Calculated properties

[PBE] zinc-blende GeC (F-43m): highest zone-centre vibration of the computed cell = 726.8 cm⁻¹, energy of mixing from Ge and C in the Fd-3m structure = 371.6 meV/atom
[vdW-DF-C09] AlF5Fe (Immm): net moment = 0.57 μB per atom
[PBE0] Ge3Si (P3m1), neutral Si-on-Ge antisite (SiGe) (next to 3 Ge and 1 Si), 36-atom host supercell: theoretical widest gap near the Fermi level = 1.207 eV, theoretical gap between filled and empty levels = 1.207 eV
[LDA] Bi2S3Sb2Se3 (Cm): volume = 24.8 Å³ per atom
[BLYP] KNi2Se2 (I4/mmm), (100) surface, 5.8 Å film: work function = 3.33 eV
[LDA] N3NbTiZr (Imm2), neutral Zr monovacancy (VZr), 30-atom host supercell: density of states within about 0.4 eV of the Fermi level = 0.367 states/eV per atom
[PBE] Pt2S2SeTe (P3m1), nanosheet, 3 layers thick: density of states within about 0.2 eV of the Fermi level = 0.183 states/eV per atom
[PET-OMat-S (machine-learned potential)] CHfN2Ti2 (Imm2): lowest optical phonon at the zone centre (negative if imaginary) = 178.1 cm⁻¹
[PBE+D3] InSe (R3m), nanosheet, 2 layers thick: theoretical band gap = 1.07 eV [expt.: InSe (gamma, layered, R3m): optical gap = 1.69 eV (few layers, 3 layers, 300 K, photoluminescence)]
[PBE] CaF2-type Al2Pt(1 1 0) surface, 8.4 Å thick layer: density of states within about 0.2 eV of the Fermi level = 0.398 states/eV per atom
[PBE+D3(BJ)] HfTe2 (P-3m1), sheet, 3 layers: cleavage energy = 0.54 J/m²
[PBEsol] Pb3S2Se(1 1 0) surface (I4/mmm), 6.0 Å thick layer: theoretical smallest direct gap = 1.329 eV
[HSE06@PBE] epsilon-MoO3, nanosheet, 1 monolayer: electron affinity = 6.33 eV [expt.: MoO3 (Pnma): electron affinity = 6.4 eV]
[PBE] CuPt-type AsGa2Sb(11-20) surface, 4.2 Å thick layer: surface energy = 0.36 J/m²
[PET-OMat-S (machine-learned potential)] H4NbTi (R-3m), Mo substituting for Ti (MoTi), on 1 of 4 sublattice sites: substitution energy = 1.60 eV
[WC] In2Te5, nanosheet: ionization potential = 4.94 eV